Simulation summary

compound & symmetry & case & method & E_f [eV/atom] & lab value \\
\hline
AlSr & P6₃/mmc & - & r²SCAN+rVV10 & -0.2 & - \\
Cu₂ZnGe₀.₈₇₅Sn₀.₁₂₅S₄ & I4̄2m & random alloy & DFT-r2SCAN & -0.6 & - \\
Cu₀.₅Ag₀.₅AlSe₂ & I4̄2d & random alloy & DFT-r2SCAN & -0.7 & - \\
Ba₂Mn₀.₅Zn₀.₅ReO₆ & Fm3̄m & random alloy & r²SCAN+U & -2.5 & - \\
V₀.₇₅Mg₀.₂₅B₂ & P6/mmm & random alloy & DFT-r2SCAN & -0.6 & - \\
Ba2P2S6 & P21/c & - & r²SCAN+rVV10 & -1.4 & - \\
geikielite (TiMgO₃) & - & - & DFT-r2SCAN & -3.2 & formation enthalpy = -1570 kJ/mol, or -3.26 eV/atom (298 K, Kubaschewski's thermochemical tables) \\
CrMn₂O₅ & P1̄ & - & DFT-r2SCAN & -2.1 & - \\